DFT results

InAgTe2 (No. 115); r2SCAN (remark: without LO-TO splitting); top zone-centre optical mode 173 cm-1 [measured: InAgTe2 (I-42d): highest zone-centre phonon 168 cm⁻¹ (far-infrared reflectivity)]
AlCuSe2 (No. 160); rVV10 (remark: without LO-TO splitting); top zone-centre optical mode 392 cm-1
HfPbK2Te4 (No. 10), P = 1.5 GPa; PET-OMAD-S (machine-learned potential) (remark: without LO-TO splitting); top zone-centre optical mode 167 cm-1
Li2K2SeTe (No. 99), uniaxial strain ε = -2.4% along [110]; LDA (remark: without LO-TO splitting); top zone-centre optical mode 368 cm-1
Ni6Lu2YCa3 (No. 65), constrained to the Ca3YLu2Rh6 lattice; r2SCAN (remark: without LO-TO splitting); top zone-centre optical mode 205 cm-1
GaPt2Zr2Sb (No. 122), P = 4 GPa; PET-MAD-S 1.6 (machine-learned potential) (remark: without LO-TO splitting); top zone-centre optical mode 237 cm-1
NaSr2LaSe4 (P2/m), -1.5% biaxial strain in the (001) plane, other dimensions held; PBEsol (remark: without LO-TO splitting); top zone-centre optical mode 185 cm-1
Au2PtHf (No. 123); PBEsol (remark: without LO-TO splitting); top zone-centre optical mode 137 cm-1
Al2NP (No. 156); PBEsol (remark: without LO-TO splitting); top zone-centre optical mode 723 cm-1
Mg2ZrO4 (Pbam); r2SCAN (remark: without LO-TO splitting); top zone-centre optical mode 725 cm-1
Rh2Fe2Ba2As3P (No. 5); PBEsol (remark: without LO-TO splitting); top zone-centre optical mode 409 cm-1
Pt2Ta2HfS10 (No. 12), +1.5% biaxial strain in (100), no Poisson relaxation; rVV10 (remark: without LO-TO splitting); top zone-centre optical mode 349 cm-1